Computed values

According to HSE06, VTaO$_{5}$ (Pnma) has a theoretical E$_{g}$ (direct) of 3.58 eV. At the r2SCAN level, the (1 3 1) surface plane of Zn$_{3}$Y$_{2}$ (Cmcm) shows a work function Φ of 3.5 eV. At the r2SCAN level, ZrAg$_{2}$O$_{3}$ (C2/m) shows a cell volume per atom of 15 A^3/atom. At the r2SCAN level, the (0 1 0) surface plane of Os$_{2}$Mn (Cmcm) shows a specific surface energy of 2.8 J/m^2. At the QSGW with the vertex level, W$_{3}$TeSe$_{5}$ (Cm) shows a vertex-corrected QSGW band gap of 1.42 eV and a lowest direct QP bandgap (QSGW incl. vertex correction) of 1.59 eV. According to HSE06+D3, orthorhombic SiS2 (Ibam) has a cell volume per atom of 23 A^3/atom. When it is measured, the volume is 24.96 Å³/atom (diffraction). According to r2SCAN, the (20$\bar{2}$5) surface plane of Ti$_{3}$Te$_{2}$O$_{12}$ (R$\bar{3}$) has a specific surface energy of 1.1 J/m^2. At the r2SCAN level, Ga$_{12}$Ru$_{4}$Ba$_{3}$ (P4/mmm) shows a formation energy per atom of -0.5 eV atom⁻¹.